Computed values

## barite-type KClO4
HSE06+D3 results
computed least direct gap: 8.25 eV
measured: band gap = 6.0 eV (approximate value)

## Ba3ZnSb2O9 (space group P6_3/mmc, hexagonal)
r²SCAN results
electronic permittivity: 3.96

## K2EuGeSe5 (space group P2_1/c, monoclinic)
BEEF-vdW results
spin moment of Eu: 6.85 μB

## Cs2HgSn3Se8 (space group P2_12_12_1, orthorhombic)
r²SCAN results
lattice constant a: 8.067 Å
lattice constant b: 13.093 Å
lattice constant c: 18.776 Å
measured: a = 7.92, b = 12.666, c = 18.538 Å (293 K, diffraction, on the paper's own axes)